Experiment gives SnO (P4/nmm) an ionisation energy of 4.65 eV (film, p-type, measured in air, photoelectron spectroscopy in air). A two-dimensional (2D) nanosheet of alpha-tin(II) oxide (5 layers) was studied in r²SCAN+rVV10, where its ionization energy equals 4.3 eV.

Within PBE0@PBE, the (11-20) surface of Al2O3 (R3m) (10.6 Å film) is found to have an ionization energy of 8.4 eV.

Within optB88-vdW, a two-dimensional (2D) nanosheet of ordered Hf0.5Zr0.5S2 (C2/m) (2 layers) is found to have an ionization energy of 6.8 eV.

Within revPBE, the (100) surface of Al3PAs2 (I-4m2) (8.0 Å film) is found to have an ionization energy of 5.4 eV.

In the lab, PbTe (Fm-3m) shows an ionisation energy of 4.9 eV (photoemission threshold). a B1 lead monotelluride(001) slab (13.1 Å film) was studied in RPBE, where its ionization energy equals 4.5 eV.

Within PBEsol, an ordered Sn0.5Ge0.5O2(110) slab (I4_1md) (6.9 Å film) is found to have an ionization energy of 8.1 eV.

Within HSEsol, a two-dimensional (2D) nanosheet of CdNiCl4 (C2/m) (1 layer) is found to have an ionization energy of 8.6 eV.

a tetragonal zirconium(IV) oxide(100) slab (9.0 Å film) was studied in LDA, where its ionization energy equals 5.5 eV.

an ordered Sc0.5Al0.5N(11-20) slab (R-3m) (6.1 Å film) was studied in PBE, where its ionization energy equals 3.9 eV.

Within rSCAN, a two-dimensional (2D) nanosheet of tetradymite-type Sb2SeTe2 (R-3m) (1 layer) is found to have an ionization energy of 5.1 eV.

a CdZnNF(11-20) slab (P3m1) (8.5 Å film) was studied in PBE, where its ionization energy equals 4.6 eV.

Within PBEsol, a two-dimensional (2D) nanosheet of tungsten dioxydifluoride is found to have an ionization energy of 8.7 eV.

A two-dimensional (2D) nanosheet of diantimony tritelluride (R-3m) (1 layer) was studied in r2SCAN, where its ionization energy equals 5.0 eV.

In the lab, SnO2 (rutile, P42/mnm) shows an ionisation energy of 8.5 eV. a rutile tin(IV) oxide(001) slab (8.1 Å film) was studied in HSE06@PBE, where its ionization energy equals 7.9 eV.

Within HSE06@PBE, the (11-20) surface of Al2CS (P3m1) (6.9 Å film) is found to have an ionization energy of 5.4 eV.

Within r2SCAN, a strontium gallium tantalate(100) slab (I4/m) (11.1 Å film) is found to have an ionization energy of 6.1 eV.